Simulation summary

compound	symmetry	experiment	functional	remark	result
Sc8Fe2In	Imm2	-	r2SCAN meta-GGA	-	largest spin moment within a sphere 2.11 μB; best other order less best altermagnet -14 meV per magnetic atom
BeLuKSe$_{3}$	Cmcm, orthorhombic	-	r2SCAN+rVV10	-	distance to the next valence band 0.00 eV
C$_{3}$H$_{4}$N$_{4}$	P$\bar{1}$, triclinic	volume = 9.85 Å³/atom (295 K, diffraction)	r2SCAN+rVV10	-	volume 9.0 Å³/atom
AlPd$_{6}$Ge	P4/mmm, tetragonal	-	r2SCAN meta-GGA	-	mean Bader charge (Pd) -0.38 e; mean Bader charge (Al) 1.77 e; mean Bader charge (Ge) 0.48 e
Am$_{2}$ZnRaS$_{5}$	I4/mcm, tetragonal	-	HSE06 hybrid DFT	-	computed band gap 1.25 eV
GaRhGe$_{2}$	Cmcm, orthorhombic	-	r2SCAN meta-GGA	-	absorption of a small sphere in water (400 to 700 nm) 9.5 μm²/μm³; absorption of a small sphere in water (700 to 1350 nm) 3.4 μm²/μm³
LaYPtAg	F-43m	-	r2SCAN meta-GGA	-	shear modulus 15.9 GPa; Young's modulus 44.8 GPa; Poisson ratio 0.41; density 9.14 g/cm³; hydrostatic bulk modulus 82.1 GPa; universal anisotropy index 1.1
Rh$_{3}$CrSe$_{4}$	P$\bar{4}$3m, cubic	-	r2SCAN meta-GGA	-	states at the Fermi level 0.45 per eV per atom
BiIn$_{6}$Mg	C2/m, monoclinic	-	r2SCAN meta-GGA	metallic, and in good metals electrons carry most of the heat	bulk over shear modulus 3.56; longitudinal sound speed 2.76 km/s; transverse sound speed 1.25 km/s; mean sound speed 1.41 km/s; Debye temperature 137 K; minimum lattice thermal conductivity 0.31 W/(m K)
UCdSr$_{2}$O$_{6}$	P2$_{1}$/c, monoclinic	-	r2SCAN meta-GGA	-	electron density of states mass 38 m_e; effective density of conduction states at 300 K 5.8e+21 per cm³; distance to the next conduction band 0.00 eV; hole mass 1.7 m_e; hole density of states mass 4.8 m_e; effective density of valence states at 300 K 2.6e+20 per cm³
IrRhMgY	F$\bar{4}$3m, cubic	-	r2SCAN meta-GGA	-	electrons per atom (filled shells, Y 4d) 2.3; band centre from the Fermi level (filled shells, Y 4d) -2.67 eV; electrons per atom (filled shells, Rh 4d) 8.6; band centre from the Fermi level (filled shells, Rh 4d) -2.04 eV; electrons per atom (filled shells, Ir 5d) 8.3; band centre from the Fermi level (filled shells, Ir 5d) -2.13 eV
PdSbSe$_{3}$	P2$_{1}$/m, monoclinic	-	r2SCAN+rVV10	-	interband ε2 (0.5 eV) 57; interband ε2 (0.75 eV) 32; interband ε2 (1 eV) 28; interband ε2 (1.25 eV) 20; interband ε2 (1.5 eV) 17; interband ε2 (2 eV) 22
In$_{2}$NiY$_{5}$	Pbam, orthorhombic	-	r2SCAN meta-GGA	-	states at the Fermi level 0.75 per eV per atom
WCu$_{3}$O$_{6}$	Pa$\bar{3}$, cubic	-	r2SCAN+U	-	mean Bader charge (Cu) 1.25 e; mean Bader charge (W) 3.14 e; mean Bader charge (O) -1.15 e
Be$_{2}$As$_{2}$O$_{7}$	C2/c, monoclinic	-	r2SCAN meta-GGA	-	distance to the next valence band 0.00 eV
Sc3SnS6	R-3	-	r2SCAN with spin–orbit coupling	-	r2SCAN gap with the coupling 0.40 eV